{"compound": "In5Cl9", "space_group": "R-3c", "system": "at 6 GPa", "method": "DFT (LDA)", "mean electron effective mass [m_e]": 0.46}
{"compound": "Bi2FeAlO6", "space_group": "P4/mmm, tetragonal", "method": "DFT-PBEsol", "formation energy [eV/atom]": -1.61}
{"compound": "Hf2TiIrSi4", "space_group": "Pm, monoclinic", "system": "-0.75% uniaxial strain along [010]", "method": "rSCAN", "calculated band gap [eV]": 0.00}
{"compound": "NbPBr", "space_group": "P-6m2, hexagonal", "method": "DFT-r2SCAN", "remark": "doubtful", "density of states within about 0.2 eV of the Fermi level [states/eV per atom]": 0.389}
{"compound": "YLiSi", "space_group": "P-62m, hexagonal", "system": "on the lattice of YAgSi", "method": "DFT-PBE", "remark": "doubtful", "density of states within about 0.2 eV of the Fermi level [states/eV per atom]": 0.105}
{"compound": "wurtzite aluminum phosphide", "system": "-3.6% biaxial strain in the (11-20) plane", "method": "DFT-r2SCAN", "remark": "without LO-TO splitting", "highest zone-center phonon frequency [cm-1]": 462}
{"compound": "MgCdHgSe3", "space_group": "P3m1, trigonal", "method": "DFT-r2SCAN", "volume [Å³/atom]": 28.3}
{"compound": "K5NBr2", "space_group": "P4/mmm", "method": "SevenNet-0 (machine-learned potential)", "lowest optical phonon at the zone centre (negative if imaginary) [cm⁻¹]": 28.26}
{"compound": "Ni2AgTe4", "space_group": "Fd-3m, cubic", "method": "PET-OMat-S (machine-learned potential)", "longitudinal speed of sound in a polycrystal [km/s]": 3.498, "transverse speed of sound in a polycrystal [km/s]": 1.647, "elastic Debye temperature [K]": 189.6}
{"compound": "NaCsGeF6", "space_group": "F-43m, cubic", "method": "GW (G0W0 from PBEsol)", "calculated band gap [eV]": 10.34}
{"compound": "Mn3Al", "space_group": "I4/mmm, tetragonal", "method": "DFT-PBEsol", "net magnetic moment [μB/atom]": 0.34}
{"compound": "D022 TaGa3", "system": "at 6 GPa", "method": "DFT-PBE", "volume [Å³/atom]": 15.5, "experiment": "TaGa3 (I4/mmm) at ambient pressure: volume 16.05 Å³/atom (diffraction)"}
{"compound": "SnCdO2", "system": "ultrathin sheet", "method": "DFT-PBEsol", "mean distance to the nearest neighbour [Å]": 2.193, "height between the outermost atoms [Å]": 1.725, "lattice constant a [Å]": 4.089, "mean distance from the Cd site to its 4 nearest neighbours [Å]": 2.164}
{"compound": "Ti3W4", "space_group": "Fmmm", "system": "+1.6% uniaxial strain along [001]", "method": "PET-MAD-S 1.6 (machine-learned potential)", "volume [Å³/atom]": 16.4}
{"compound": "In2GaAs3", "space_group": "I-4m2, tetragonal", "method": "PET-OMat-S (machine-learned potential)", "bulk modulus [GPa]": 52}
{"compound": "As3N5", "space_group": "Imm2, orthorhombic", "system": "-2.4% biaxial strain in the (100) plane", "method": "DFT-r2SCAN", "hole mass (harmonic mean over directions) [m_e]": 1.388, "energy relative to the unstrained cell [meV/atom]": 8.581, "mean in-plane stress, positive in tension [GPa]": -4.917}
{"compound": "MgZnGa4O8", "space_group": "F-43m, cubic", "system": "+2.4% biaxial strain in the (110) plane", "method": "DFT (LDA)", "mean electron effective mass [m_e]": 0.23}
{"compound": "Si2CGe", "space_group": "P3m1, trigonal", "system": "at 4 GPa", "method": "revTPSS", "density of states within about 0.2 eV of the Fermi level [states/eV per atom]": 0.262, "mean Fermi velocity [10⁵ m/s]": 6.457}
{"compound": "BaSrZrTiO6", "space_group": "Pmmm, orthorhombic", "system": "-2.4% uniaxial strain along [010]", "method": "DFT-HSE06", "calculated smallest direct gap [eV]": 3.720}
{"compound": "Mo3Cr3Si2", "space_group": "R32, rhombohedral", "system": "-1.5% uniaxial strain along [0001]", "method": "DFT-PBEsol", "lattice constant a [Å]": 6.656, "lattice constant c [Å]": 7.984, "density [g/cm³]": 8.131, "mean distance to the nearest neighbour [Å]": 2.390, "shortest distance from Cr to its first shell of neighbours [Å]": 2.337, "longest distance from Cr to its first shell of neighbours [Å]": 2.896}
{"compound": "VWO5", "space_group": "I4mm, tetragonal", "system": "on the lattice of HfWO5", "method": "PW91", "net magnetic moment [μB/atom]": 0.14}
{"compound": "Pb2Cd2SnTe5", "space_group": "R3m, rhombohedral", "method": "DFT-r2SCAN", "volume [Å³/atom]": 31.5}
{"compound": "GeSi2", "space_group": "Cm", "system": "-2% uniaxial strain along [010]", "method": "DFT-PBEsol", "energy relative to the unstrained cell [meV/atom]": 4.005, "uniaxial stress, positive in tension [GPa]": -3.116}
{"compound": "Hf3S4Se2", "system": "ultrathin sheet, -1.5% biaxial strain in its plane", "method": "DFT-PBE", "electron affinity [eV]": 5.09}
{"compound": "cubic Mn3Ga", "space_group": "Fm-3m, cubic", "system": "+4.5% uniaxial strain along [110]", "method": "DFT-PBE", "density of states within about 0.2 eV of the Fermi level [states/eV per atom]": 0.781, "mean Fermi velocity [10⁵ m/s]": 1.873, "largest spin moment on one atom [μB]": 2.758, "experiment": "unstrained Mn3Ga (I4/mmm): ordered moment 2 μB (powder, for Mn, neutron diffraction)"}
{"compound": "RuPtNi2Si4", "space_group": "Pm, monoclinic", "method": "DFT-r2SCAN", "formation energy [eV/atom]": -0.57}
{"compound": "CsKNO8Br", "space_group": "I-4m2, tetragonal", "method": "DFT (LDA)", "formation energy [eV/atom]": -0.49}
{"compound": "Ca2Eu2In3Ge4", "space_group": "C2/m, monoclinic", "method": "PBE+U", "net magnetic moment [μB/atom]": 0.00}
{"compound": "InAlO3", "space_group": "R3c", "method": "MACE-MPA-0 (machine-learned potential)", "shear modulus (Hill average) [GPa]": 91.25, "Young's modulus (Hill average) [GPa]": 231.6, "elastic constant C11 [GPa]": 344.3, "elastic constant C12 [GPa]": 148.2, "elastic constant C13 [GPa]": 84.69, "elastic constant C33 [GPa]": 231.5}
{"compound": "HfZrNbN3", "space_group": "P3m1, trigonal", "system": "+0.5% biaxial strain in the (0001) plane", "method": "DFT-PBE", "lattice constant a [Å]": 3.221, "lattice constant c [Å]": 7.769, "density [g/cm³]": 9.628, "mean distance to the nearest neighbour [Å]": 2.245, "shortest distance from N to its first shell of neighbours [Å]": 2.234, "longest distance from N to its first shell of neighbours [Å]": 2.324}
{"compound": "Li2CdSiSe4", "space_group": "I-4", "method": "HSE06@PBE", "calculated smallest direct gap [eV]": 3.410}
{"compound": "PdHg7", "space_group": "Pmm2, orthorhombic", "method": "DFT (LDA)", "density of states within about 0.2 eV of the Fermi level [states/eV per atom]": 0.326}